{"formula": "scheelite ZrGeO₄", "xc": "rigid-ion Morse (force field)", "volume [Å³ per atom]": 10.5, "observed": "volume 10.41 Å³/atom (diffraction)"}
{"formula": "monoclinic lead titanium fluoride Pb₂TiF₈", "sg": "C2/m, #12", "xc": "TASK", "remark": "doubtful", "hole eff. mass (directional harmonic avg.) [m_e]": 1.400}
{"formula": "tetragonal zirconium silicide Zr₂Si", "sg": "I4/mcm, #140", "case": "+1.6% biaxial strain in the (001) plane", "xc": "SCAN", "DOS within ~0.2 eV of E_F [states/eV per atom]": 0.444}
{"formula": "tetragonal SrMg₂PtIn intermetallic", "sg": "I4mm, #107", "xc": "WC", "DOS within ~0.2 eV of E_F [states/eV per atom]": 0.536}
{"formula": "rhombohedral ordered Cd₀.₅Hg₀.₅S", "sg": "R3m, #160", "case": "on the lattice of CdHgSe2", "xc": "r2SCANh", "theoretical E_g (direct) [eV]": 0.803}
{"formula": "monoclinic cadmium zinc selenide CdZn₂Se₃", "sg": "Cc, #9", "xc": "MS-B86bl", "remark": "doubtful: it includes the strain energy of another functional's geometry", "formation energy [eV atom⁻¹]": -0.60}
{"formula": "tetragonal hafnium iridium silicide HfIr₂Si₂", "sg": "I4/mmm, #139", "xc": "DFT-r2SCAN", "volume [Å³ per atom]": 15.3}
{"formula": "SiSTe", "sg": "R-3m", "xc": "rev-vdW-DF2", "volume [Å³ per atom]": 22.9}
{"formula": "orthorhombic PtAu₂Cu intermetallic", "sg": "Cmmm, #65", "xc": "DFT (LDA)", "formation energy [eV atom⁻¹]": -0.02}
{"formula": "Rb2KIrBr6", "sg": "Fm-3m", "xc": "MS-PBEl", "theoretical bandgap [eV]": 1.88}
{"formula": "BaPb2V6O18", "sg": "C2", "xc": "vdW-DF2", "average electron effective mass [m_e]": 3.03}
{"formula": "cubic ordered GaAs₀.₂₅P₀.₇₅", "sg": "P4̄3m, #215", "xc": "DFT-HSE06", "theoretical bandgap [eV]": 1.96, "observed": "GaAs0.25P0.75 (alloy, F-43m): band gap 2.12 eV (300 K, indirect, single-crystal epitaxial film, optical measurement)"}
{"formula": "tetragonal yttrium scandium tin nitride Y₂Sc₂Sn₂N", "sg": "I4/mmm, #139", "xc": "HISS", "theoretical bandgap [eV]": 0.00}
{"formula": "rhombohedral Be₃MgS₂Se₂", "sg": "R3m, #160", "xc": "DD-r2SCANH", "theoretical bandgap [eV]": 3.55}
{"formula": "tetragonal cadmium tin sulfide Cd₄SnS₅", "sg": "I4/mmm, #139", "xc": "DFT-r2SCAN", "DOS within ~0.2 eV of E_F [states/eV per atom]": 0.088}
{"formula": "cotunnite-type PbBr₂", "xc": "WC", "theoretical bandgap [eV]": 2.98, "observed": "band gap 4.23 eV (from exciton spectrum)"}
{"formula": "KIrS2", "sg": "R3m", "case": "-1.5% uniaxial strain along [0001]", "xc": "GW (G0W0@HSE06)", "theoretical E_g (direct) [eV]": 2.619}
{"formula": "Fr2K2OI2", "sg": "I4/mmm", "xc": "PBE0-1/3", "theoretical bandgap [eV]": 3.66}
{"formula": "monoclinic niobium carbide Nb₄C₃", "sg": "C2/m, #12", "xc": "DFT-r2SCAN", "remark": "doubtful: two programs disagree under PBEsol", "formation energy [eV atom⁻¹]": -0.64}
{"formula": "tetragonal KGeO₃", "sg": "P4mm, #99", "case": "on the lattice of KSnO3", "xc": "DFT-r2SCAN", "orientationally averaged unscreened plasma frequency [eV]": 1.715, "intraband plasma energy for polarisation parallel to the basal plane [eV]": 2.091, "unscreened plasma frequency along c [eV]": 0.282, "orientation-averaged ρλ product [10⁻¹⁶ Ω m²]": 25.27, "product of resistivity and electron mean free path in the ab plane [10⁻¹⁶ Ω m²]": 17.11, "c-axis resistivity–mean free path product [10⁻¹⁶ Ω m²]": 540.9}
{"formula": "tetragonal barium strontium aluminum oxide BaSr₂AlO", "sg": "P4/mmm, #123", "xc": "DFT-PBEsol", "lowest ω_opt(Γ) (< 0 if imaginary) [cm-1]": 63.42}
{"formula": "Ba2ZrSnO6", "sg": "Fm-3m", "xc": "DFT-r2SCAN", "volume [Å³ per atom]": 14.5}
{"formula": "tetragonal MgZr intermetallic", "sg": "P4/nmm, #129", "xc": "PBEsol+SOC", "theoretical bandgap [eV]": 0.00}
{"formula": "monoclinic Y₁₀PN", "sg": "P2/m, #10", "case": "+2% biaxial strain in the (001) plane", "xc": "HISS", "theoretical bandgap [eV]": 0.00}
{"formula": "K2HOCl", "sg": "P21/m", "xc": "MACE-MPA-0 (machine-learned potential)", "compression modulus [GPa]": 19}
{"formula": "CsAgC2", "sg": "P4/mmm", "xc": "DFT-HSE06", "average electron effective mass [m_e]": 0.48}
{"formula": "trigonal Ti₄NbS₅Se₅", "sg": "P3m1, #156", "xc": "rVV10", "formation energy [eV atom⁻¹]": -1.20}
{"formula": "orthorhombic ScSbO₄", "sg": "Cmmm, #65", "case": "-1% biaxial strain in the (010) plane", "xc": "WC", "E_strain [meV atom⁻¹]": 4.493, "average in-plane normal stress (+ tensile, − compressive) [GPa]": -5.932}
{"formula": "tetragonal YNbO₄", "sg": "I4₁/a, #88", "case": "+1.6% biaxial strain in the (001) plane", "xc": "DFT-PBEsol", "volume [Å³ per atom]": 12.4, "observed": "unstrained YNbO4 (C2/c): volume 12.36 Å³/atom (diffraction)"}
{"formula": "trigonal Ga₅Sb₃N₆As₂", "sg": "P3m1, #156", "case": "on the lattice of Ga5Al3N6As2", "xc": "DFT-HSE06", "theoretical bandgap [eV]": 0.00}
{"formula": "monoclinic iron chromium sulfide FeCr₂S₄", "sg": "C2/m, #12", "case": "at 3 GPa", "xc": "PET-OMat-S (machine-learned potential)", "lowest ω_opt(Γ) (< 0 if imaginary) [cm-1]": 134.1}
{"formula": "FeCo4Ge3", "sg": "P4/mmm", "xc": "DFT-r2SCAN", "formation energy [eV atom⁻¹]": -0.01}